First-principles data

[PET-OMat-S (machine-learned potential)] Ca2Mg4Pd3Pt (Amm2): shear modulus (Hill average) = 20.62 GPa, Young's modulus (Hill average) = 55.65 GPa, highest zone-centre vibration of the computed cell = 320.9 cm⁻¹, energy of mixing from CaMg2Pt2 and CaMg2Pd2 in the I4/mmm structure = 0.636 meV/atom, Poisson's ratio (Hill average) = 0.350, longitudinal speed of sound in a polycrystal = 4.064 km/s
[HSE06] In4PBiSb2 (Amm2): shear modulus (Hill average) = 23.47 GPa, Young's modulus (Hill average) = 60.07 GPa, Poisson's ratio (Hill average) = 0.280, longitudinal speed of sound in a polycrystal = 3.616 km/s, transverse speed of sound in a polycrystal = 1.999 km/s, elastic Debye temperature = 206.1 K
[PET-MAD-S 1.6 (machine-learned potential)] Pb3Si3Ge2 (Pmm2): shear modulus (Hill average) = 22.99 GPa, Young's modulus (Hill average) = 60.36 GPa, highest zone-centre vibration of the computed cell = 352.2 cm⁻¹, energy of mixing from Pb3Ge5 and Pb3Si5 in the Pmm2 structure = 19.96 meV/atom, Poisson's ratio (Hill average) = 0.313, longitudinal speed of sound in a polycrystal = 3.657 km/s
[PBEsol] Sn2Pb3SeTe4 (R3m): shear modulus (Hill average) = 29.22 GPa, Young's modulus (Hill average) = 72.67 GPa, elastic constant C11 = 84.80 GPa, elastic constant C12 = 20.84 GPa, elastic constant C13 = 36.32 GPa
[Stillinger-Weber (force field)] Cd3Hg3S2Se4 (P3m1): shear modulus (Hill average) = 26.62 GPa, Young's modulus (Hill average) = 68.94 GPa, elastic constant C11 = 94.18 GPa, elastic constant C12 = 39.15 GPa, elastic constant C13 = 35.04 GPa, elastic constant C33 = 97.49 GPa
[PBEsol] Bi2Ga2Cs2O (C2/m): shear modulus (Hill average) = 13.76 GPa, Young's modulus (Hill average) = 34.22 GPa, highest zone-centre vibration of the computed cell = 588.9 cm⁻¹, Poisson's ratio (Hill average) = 0.244, longitudinal speed of sound in a polycrystal = 2.520 km/s, transverse speed of sound in a polycrystal = 1.467 km/s
[r2SCAN] MgCu2SnTe4 (I-42m): shear modulus (Hill average) = 19.74 GPa, Young's modulus (Hill average) = 52.03 GPa, elastic constant C11 = 62.84 GPa, elastic constant C12 = 39.73 GPa, elastic constant C13 = 39.14 GPa
[GFN1-xTB (tight binding)] AlGa3P3Sb (R3m): shear modulus (Hill average) = 31.01 GPa, Young's modulus (Hill average) = 80.71 GPa, elastic constant C11 = 113.5 GPa, elastic constant C12 = 46.17 GPa, elastic constant C13 = 42.88 GPa, elastic constant C33 = 118.5 GPa
[PET-OMAD-S (machine-learned potential)] Al3NP2 (Imm2): shear modulus (Hill average) = 53.12 GPa, Young's modulus (Hill average) = 136.5 GPa, Poisson's ratio (Hill average) = 0.284, Vickers hardness (empirical estimate) = 8.021 GPa, longitudinal speed of sound in a polycrystal = 8.171 km/s, transverse speed of sound in a polycrystal = 4.484 km/s
[PET-OMAD-S (machine-learned potential)] VCr3 (Fm-3m): shear modulus (Hill average) = 71.40 GPa, Young's modulus (Hill average) = 194.1 GPa, elastic constant C11 = 398.9 GPa, elastic constant C12 = 144.2 GPa, elastic constant C44 = 47.48 GPa, Poisson's ratio (Hill average) = 0.359
[PET-MAD-S 1.6 (machine-learned potential)] PtNb3Ta (Cmmm): shear modulus (Hill average) = 52.66 GPa, Young's modulus (Hill average) = 141.8 GPa, highest zone-centre vibration of the computed cell = 227.3 cm⁻¹, energy of mixing from Ta4Pt and Nb4Pt in the Fmmm structure = -3.128 meV/atom, Poisson's ratio (Hill average) = 0.347, longitudinal speed of sound in a polycrystal = 4.247 km/s
[PBEsol+D3(BJ)] Al2TeSe4 (I4/m): shear modulus (Hill average) = 28.41 GPa, Young's modulus (Hill average) = 67.29 GPa, elastic constant C11 = 74.22 GPa, elastic constant C12 = 6.86 GPa, elastic constant C13 = 14.77 GPa, elastic constant C33 = 104.9 GPa
[rigid-ion Morse (force field)] Ca4SrO5 (C2/m): shear modulus (Hill average) = 59.34 GPa, Young's modulus (Hill average) = 150.4 GPa, Poisson's ratio (Hill average) = 0.268, longitudinal speed of sound in a polycrystal = 6.993 km/s, transverse speed of sound in a polycrystal = 3.939 km/s, elastic Debye temperature = 538.3 K
[PET-OMAD-S (machine-learned potential)] CdMgSi2Sb2As2 (C2): shear modulus (Hill average) = 22.35 GPa, Young's modulus (Hill average) = 58.81 GPa, highest zone-centre vibration of the computed cell = 357.1 cm⁻¹, energy of mixing from MgCdSi2As4 and MgCdSi2Sb4 in the I-4 structure = 19.18 meV/atom, Poisson's ratio (Hill average) = 0.316, longitudinal speed of sound in a polycrystal = 4.250 km/s
[r2SCAN] RbSbO2 (C2/c): shear modulus (Hill average) = 15.45 GPa, Young's modulus (Hill average) = 39.15 GPa, Poisson's ratio (Hill average) = 0.267, longitudinal speed of sound in a polycrystal = 3.208 km/s, transverse speed of sound in a polycrystal = 1.810 km/s
[PET-OMat-S (machine-learned potential)] Li2PbGeSe3S (Cm): shear modulus (Hill average) = 16.51 GPa, Young's modulus (Hill average) = 40.27 GPa, highest zone-centre vibration of the computed cell = 348.3 cm⁻¹, energy of mixing from Li2PbGeSe4 and Li2PbGeS4 in the I-42m structure = -0.947 meV/atom, Poisson's ratio (Hill average) = 0.219, longitudinal speed of sound in a polycrystal = 3.084 km/s
[r2SCAN] zircon-type HfSiO4: shear modulus (Hill average) = 117.8 GPa, Young's modulus (Hill average) = 304.2 GPa, elastic constant C11 = 460.8 GPa, elastic constant C12 = 74.10 GPa, elastic constant C13 = 158.6 GPa, elastic constant C33 = 506.4 GPa [observed: Young's modulus 297 GPa (powder, nanoindentation)]
[MACE-MPA-0 (machine-learned potential)] VMo2W3 (P4/mmm): shear modulus (Hill average) = 120.7 GPa, Young's modulus (Hill average) = 323.0 GPa, elastic constant C11 = 542.8 GPa, elastic constant C12 = 222.3 GPa, elastic constant C13 = 227.5 GPa, elastic constant C33 = 547.2 GPa
[PBEsol] Zn2Hg2CdTe5 (R3m): shear modulus (Hill average) = 16.67 GPa, Young's modulus (Hill average) = 44.42 GPa, elastic constant C11 = 68.71 GPa, elastic constant C12 = 32.01 GPa, elastic constant C13 = 29.33 GPa, elastic constant C33 = 78.42 GPa
[PET-OMat-S (machine-learned potential)] ScLaAsTe (R3m): shear modulus (Hill average) = 38.98 GPa, Young's modulus (Hill average) = 96.97 GPa, elastic constant C11 = 101.2 GPa, elastic constant C12 = 35.35 GPa, elastic constant C13 = 43.97 GPa, elastic constant C33 = 123.7 GPa
[PET-OMat-S (machine-learned potential)] MgZn4S4Se (R3m): shear modulus (Hill average) = 28.70 GPa, Young's modulus (Hill average) = 74.67 GPa, elastic constant C11 = 104.1 GPa, elastic constant C12 = 46.33 GPa, elastic constant C13 = 35.86 GPa, elastic constant C33 = 118.3 GPa
[PET-OMat-S (machine-learned potential)] Sr8N4Se (F-43m): shear modulus (Hill average) = 27.98 GPa, Young's modulus (Hill average) = 59.48 GPa, elastic constant C11 = 51.12 GPa, elastic constant C12 = 8.46 GPa, elastic constant C44 = 33.55 GPa, highest zone-centre vibration of the computed cell = 394.6 cm⁻¹
[PET-OMAD-S (machine-learned potential)] Zn2Hg2CdSe5 (I-4m2): shear modulus (Hill average) = 18.39 GPa, Young's modulus (Hill average) = 49.63 GPa, elastic constant C11 = 84.10 GPa, elastic constant C12 = 31.26 GPa, elastic constant C13 = 48.26 GPa, elastic constant C33 = 70.81 GPa
[PBEsol] KYSSe (R3m): shear modulus (Hill average) = 27.67 GPa, Young's modulus (Hill average) = 68.47 GPa, elastic constant C11 = 88.48 GPa, elastic constant C12 = 23.87 GPa, elastic constant C13 = 24.31 GPa